DFT results

With r²SCAN, we obtain for SrBeSbH (P3m1) a conduction-band effective mass of 0.47 m_e.
Calculations on Zn2SnS4 (I-4, No. 82) (with the lattice vectors of Zn2SnSe4) with GGA-PBEsol (remark: doubtful) yield an average ε∞ of 6.293 and a directionally averaged long-wavelength refractive index of 2.509.
With GGA-PBEsol, we obtain for TiRh2Al (P4/mmm, No. 123) (remark: doubtful) a ρλ along the c-axis of 29.87 10⁻¹⁶ Ω m².
With optB88-vdW, we obtain for Ba2AuP (R3m, No. 160) a conduction-band effective mass of 0.40 m_e.
With r²SCAN, we obtain for TiZr2Pt (Ama2, No. 40) an average volume per atom of 19 A^3/atom.
Calculations on CsRbCaBrI3 (Imm2, No. 44) with DFT-LDA yield an average volume per atom of 42 A^3/atom.
With GGA-PBEsol, we obtain for zinc-blende GaN (F-43m) an isotropic Poisson ratio (VRH) of 0.262, a longitudinal sound speed in the polycrystalline material of 7.343 km/s, a transverse wave speed cT in a polycrystalline solid of 4.170 km/s and a Debye temperature derived from elastic moduli of 613.9 K. In experiments on GaN (P63mc), the Poisson's ratio is 0.18 (single crystal, 298 K), the longitudinal speed of sound is 7.799 km/s (single crystal, average of measured single-crystal elastic constants) and the transverse speed of sound is 4.44 km/s (from the single-crystal elastic constants). In experiments on GaN (wurtzite, P63mc), the Debye temperature is 600 K.
Calculations on CsRb3AuBr3 (Amm2, No. 38) with BEEF-vdW yield an excess enthalpy over a mechanical mixture of Cmmm Cs4AuBr3 and Cmmm Rb4AuBr3 of 4.108 meV/atom.